When neutral antisite Ge on the Hf sublattice in hexagonal GeHfO4 [P6_3mc] (36-atom cell, from the pure elements) is calculated with MACE-MPA-0 (machine-learned potential), the formation energy is 5.8 eV.

We ran HSE06 on the tetragonal ordered Sc0.5In0.5N(110) surface [P4/mmm] (6.8 Å film) and found that its theoretical smallest direct gap is 1.596 eV.

When the rhombohedral Ga3Ge2(10-11) surface [R-3m] (10.5 Å film) is calculated with r2SCAN, the density of states within about 0.2 eV of the Fermi level is 0.371 states/eV per atom.

We ran r2SCAN on neutral antisite As on the Co sublattice in tetragonal LiCoAs [P4/nmm] (24-atom cell, from the pure elements) and found that its formation energy is 1.8 eV.

We ran GW (G0W0@PBE) on tetragonal B2SbP [P-4m2] and found that its theoretical band gap is 1.1 eV.

We ran HSE06@PBE on a 2D slab of monoclinic GaTe (2 layers) (remark: doubtful: the k-mesh, or the interpolation on it, may be too coarse) and found that its ionization potential is 5.1 eV. As measured, GaTe (C2/m) has an ionisation energy of 4.95 eV.

We ran r2SCAN on the (11-20) surface of AuCuSnBi [P3m1] (4.4 Å film) (remark: doubtful) and found that its density of states within about 0.2 eV of the Fermi level is 0.439 states/eV per atom.

We ran PET-OMAD-S (machine-learned potential) on a neutral interstitial Li atom in trigonal WNbS2Se2 [P3m1] (24-atom cell, from the pure elements) (remark: doubtful: it includes the strain energy of another functional's geometry) and found that its formation energy is -1.9 eV.

When the tetragonal TiVN2(110) surface [P4/mmm] (6.2 Å film) is calculated with PBEsol, the surface energy is 1.3 J/m².

We ran LDA on a 2D slab of 2H-TaS2 (2 layers) and found that its density of states within about 0.2 eV of the Fermi level is 0.755 states/eV per atom.

When rhombohedral GaAl5N6 [R3] is calculated with HSE06@PBE, the theoretical widest gap near the Fermi level is 5.146 eV and the theoretical gap between filled and empty levels is 5.146 eV.

When a sheet of graphite (C) [P63/mmc] (1 layer) is calculated with LDA (remark: doubtful), the work function is 4.6 eV. Experiment gives C (single-layer graphene, P63/mmc) a work function of 4.57 eV (monolayer).